Crystal & Space group & System & Theory & Remark & Result & lab value \\
\hline
CaCu$_{2}$GaAl & I$\bar{4}$m2 & - & DFT (PBEsol) & - & single-crystal elastic constant C33 115.9 GPa; single-crystal elastic constant C44 40.38 GPa; direction-averaged Drude plasma frequency 6.613 eV; basal-plane Drude plasma energy ħω_p 7.040 eV; Drude plasma energy ħω_p along the c axis 5.663 eV; orientation-averaged ρλ product 9.139 10⁻¹⁶ Ω m² & - \\
PtRh & P$\bar{6}$m2 & - & HSE06 hybrid DFT & - & mean density of states in a window of roughly ±0.2 eV centred on E$_{F}$ 1.281 states/eV per atom; mean carrier speed at the Fermi energy 4.498 10⁵ m/s & - \\
PbHg2TeSSe & P21 & - & HSE12 & - & calculated E$_{g}$ 2.01 eV & - \\
KLi$_{5}$Bi$_{2}$ & P3m1 & - & PBEsol+D3(BJ) & - & ΔE$_{f}$ -0.51 eV/atom & - \\
Mg$_{2}$WAu$_{3}$ & P4/mmm & - & DFT (PBEsol) & - & ρ$_{0λ}$ along c 17.31 10⁻¹⁶ Ω m² & - \\
NaO$_{3}$At & R3c & - & DFT (PBEsol) & - & incompressibility 56 GPa & - \\
CsCl-type FeSi & - & under biaxial strain of +1% in the (111) plane & r2SCAN meta-GGA & - & cell parameter a 2.736 Å; mass per unit volume 6.804 g/cm^3; avg. NN distance r$_{NN}$ 2.339 Å; shortest bond length from Si to its first coordination sphere 2.339 Å; longest center-to-vertex distance in the Si coordination polyhedron 2.380 Å; perpendicular strain ε$_{⊥}$ along the (111) normal -0.919 % & FeSi (Pm-3m): a = 2.77 Å (film, X-ray diffraction); unstrained FeSi (cubic, P213): density 6.1 g/cm³ (298 K) \\
Ba$_{6}$S$_{5}$Te & C2/m & +6.75% shear, axes [001] and [010] & r2SCAN meta-GGA & - & ε$_{s}$ 15.0 & - \\
Mg$_{3}$ZnO$_{4}$ & P$\bar{6}$m2 & - & DFT-LDA & - & atomic volume 10.9 Å^3/atom & - \\
La$_{3}$SnP$_{4}$ & Pm$\bar{3}$m & - & HSE06 hybrid DFT & doubtful: it includes the strain energy of another functional's geometry & E$_{mix}$ (ref. SnP and LaP, both Fm$\bar{3}$m) 104.8 meV per atom & - \\
half-Heusler ScPtSn & - & - & DFT (PBEsol) & - & atomic volume 21.2 Å^3/atom & ScPtSn (P-62c): volume 19.13 Å³/atom (diffraction) \\
Cr2Ta2C3 & C2/m & - & optB86b-vdW & doubtful: it includes the strain energy of another functional's geometry & ΔE$_{f}$ -0.46 eV/atom & - \\